Calculated properties

YNb₂Mo₂Fe₈ (P6/mmm) / r²SCAN / density 8.10 g/cm^3 / cohesive energy per atom 5.02 eV per atom / N(E_F) 0.812 per eV per atom
LiMn₂AgN (P4/mmm) / r²SCAN / ΔH_f -0.38 eV per atom
Mn₂SbO₆ (P4₂/mnm) / GGA-PBE / maximum local moment m_max 2.71 Bohr magnetons / magnetisation μ_0M 0.00 T / absolute DOS spin polarization at E_F 0.0 % / energy by which FM order is favored over the best competing order -7 meV per magnetic atom
NbTc2Al (Fm-3m) / r²SCAN / density 8.73 g/cm^3 / cohesive energy per atom 6.05 eV per atom / N(E_F) 0.90 per eV per atom
BeTaN2 (P63mc) / r²SCAN / cell volume per atom 9.5 Å^3/atom
defect chalcopyrite zinc gallium sulfide (I-4) / r²SCAN / bulk modulus K 51 GPa
Li5HF6 (P1) / the Bethe-Salpeter equation (on r2SCAN's bands) / BSE binding energy of the lowest singlet exciton 1.961 eV / energy separation from S_1 to the first bright excitonic state 0.000 meV / total oscillator strength per unit volume of the lowest-energy bright exciton 2.78 per nm³ / lowest bright exciton oscillator strength for optimally polarised light 8.4 per nm³ / E(S_1) − E(T_1) 224.0 meV
Sr5Sm2O8 (P-3m1) / HSE (remark: 4f levels left out) / calculated E_g 4.96 eV
Sc₄Ir₇Si₆ (Im-3m) / GGA-PBEsol / net magnetization 0.00 Bohr magnetons per atom
Rb2NiPdF6 (Fm-3m) / GGA-PBE / maximum local moment m_max 1.41 Bohr magnetons / magnetisation μ_0M 0.00 T
Ni₆Zn₂B (P-3m1) / r²SCAN / density 8.56 g/cm^3 / E_compound − E_competing phases 71 meV atom⁻¹ / cohesive energy per atom 4.28 eV per atom / N(E_F) 0.44 per eV per atom
ordered AuI₀.₇₅Cl₀.₂₅ (Pmm2) / DD-r2SCANH with spin-orbit coupling / calculated E_g 2.21 eV
K3Pd(CN)3 (P-62m) / r²SCAN / density 2.31 g/cm^3 / E_compound − E_competing phases 69 meV atom⁻¹ / cohesive energy per atom 4.77 eV per atom
La2Co3 (Cmce) / GGA-PBE / maximum local moment m_max 1.09 Bohr magnetons / magnetisation μ_0M 0.00 T / absolute DOS spin polarization at E_F 0.0 % / energy by which FM order is favored over the best competing order -12 meV per magnetic atom; vs experiment: ordered moment 0.35 μB (powder, for Co, neutron diffraction)
CuTeCl (P1) / r²SCAN / ΔH_f -0.39 eV per atom
Cs₂V₂HF₅ (P4/mmm) / r2SCAN+U / net magnetization 0.00 Bohr magnetons per atom
K₂Lu₂MnO₅ (R3m) / r²SCAN / calculated E_g 1.42 eV
Sr₂ZrCl₈ (P-1) / r²SCAN / ΔH_f -2.48 eV per atom
LiAlGeO4 (I-4) / r²SCAN / net magnetization 0.00 Bohr magnetons per atom
Mn₃ThN₄ (I-42m) / r²SCAN / maximum local moment m_max 3.19 Bohr magnetons / magnetisation μ_0M 0.38 T / absolute DOS spin polarization at E_F 90 % / energy by which FM order is favored over the best competing order -166.9 meV per magnetic atom
CdBeSiO₄ (I-4) / r²SCAN / density 4.39 g/cm^3
BaYbTe₂ (R-3m) / GGA-PBE / density 6.31 g/cm^3 / E_compound − E_competing phases 24 meV atom⁻¹ / cohesive energy per atom 3.75 eV per atom / N(E_F) 0.59 per eV per atom
Mn2FeSn2 (C2/m) / r²SCAN / cell volume per atom 18.1 Å^3/atom
Ba2Lu3F13 (Cm) / GGA-PBE / net magnetization 0.00 Bohr magnetons per atom
LiCu₂PS₄ (I-42m) / HSE / calculated E_g 2.95 eV
GeP2 (P-421m) / LDA / cell volume per atom 19.0 Å^3/atom
Tl₄BiO₂F₃ (P4/nmm) / r2SCAN+rVV10 / cell volume per atom 20.8 Å^3/atom
KCaBi (F-43m) / HSEsol / ΔH_f -0.68 eV per atom
Pb2(C2O4)Cl2 (C2/m) / r2SCAN+rVV10 / bulk modulus K 50 GPa
rhombohedral lanthanum gallium oxide / r²SCAN / net magnetization 0.00 Bohr magnetons per atom
pseudobrookite iron(III) titanate, compare: mixture / GGA-PBEsol / V_0 (PBEsol) 11.12 Å^3/atom / E_f (PBEsol) -1.926 eV per atom / maximum atomic moment m_max at the PBEsol level 3.39 Bohr magnetons; vs experiment: volume 11.32 Å³/atom (diffraction), formation enthalpy -1753.5 kJ/mol (pseudobrookite, 298 K)
tetragonal strontium zirconium oxide / r²SCAN (remark: the crystal is unstable) / exothermicity of the reaction with ice 0.10 eV per molecule